{"compound": "ordered Ge0.5Si0.5C", "space_group": "P-6m2", "method": "PBE0@PBE", "calculated smallest direct gap [eV]": 2.965}
{"compound": "ε-GaSe", "lab value": "smallest direct gap 2.03 eV (ε, single crystal, 300 K, from excitonic lineshape fit to absorption edge, E perpendicular to c, optical absorption)", "method": "LDA", "calculated smallest direct gap [eV]": 0.576}
{"compound": "Y2GaN3", "space_group": "I4/mmm", "method": "GW (G₀W₀@PBE)", "calculated smallest direct gap [eV]": 1.259}
{"compound": "ordered W0.25Mo0.75S2", "space_group": "P-6m2", "system": "(0001)-plane biaxial strain: +2%", "method": "r2SCAN", "calculated smallest direct gap [eV]": 1.464}
{"compound": "ordered W0.5Mo0.5O3", "space_group": "P4/mmm", "method": "SCAN", "calculated smallest direct gap [eV]": 0.499}
{"compound": "β-Ge3N4", "space_group": "P63/m", "system": "+2% uniaxial strain along [0001]", "method": "HSE06@PBE", "calculated smallest direct gap [eV]": 3.206}
{"compound": "ordered Ge0.75Si0.25O2", "space_group": "P2/m", "method": "optB86b-vdW", "calculated smallest direct gap [eV]": 2.444}
{"compound": "Sr2ZrSnO6", "space_group": "I4/m", "method": "PBE+SOC", "calculated smallest direct gap [eV]": 4.230}
{"compound": "ordered Ga0.6Al0.4As0.2Sb0.8", "space_group": "Imm2", "system": "under +6.75% shear between [100] and [001]", "method": "PW91", "remark": "doubtful: the gap is so narrow that the bands may be crossed or inverted", "calculated smallest direct gap [eV]": 0.228}
{"compound": "AgLi2CuS2", "space_group": "P-6m2", "method": "PBE", "remark": "doubtful: the gap is so narrow that the bands may be crossed or inverted", "calculated smallest direct gap [eV]": 0.123}
{"compound": "Mg4SnSiO8", "space_group": "F-43m", "system": "+1.5% biaxial strain in the (001) plane", "method": "PBE", "calculated smallest direct gap [eV]": 2.916}
{"compound": "hexagonal delafossite CuScO2", "lab value": "CuScO2 (3-layer polytype, R-3m): optical gap 3.88 eV (powder, UV-vis absorption spectra)", "method": "GW (G₀W₀@PBEsol)", "calculated smallest direct gap [eV]": 3.483}
{"compound": "alpha-GaPO4", "lab value": "band gap 7.1 eV", "method": "HSE06@PBE", "calculated smallest direct gap [eV]": 6.901}
{"compound": "Ba2CdB6O12", "space_group": "R-3", "system": "+1.5% shear strain between [1-100] and [0001]", "method": "rev-vdW-DF2", "calculated smallest direct gap [eV]": 4.535}
{"compound": "Mg3SeTe2", "space_group": "P3m1", "method": "HSE06", "calculated smallest direct gap [eV]": 2.647}
{"compound": "TiO2", "space_group": "P42/nmc", "lab value": "TiO2 (anatase, I41/amd): smallest direct gap 3.98 eV (experiment quoted from earlier work)", "method": "LAK", "calculated smallest direct gap [eV]": 3.028}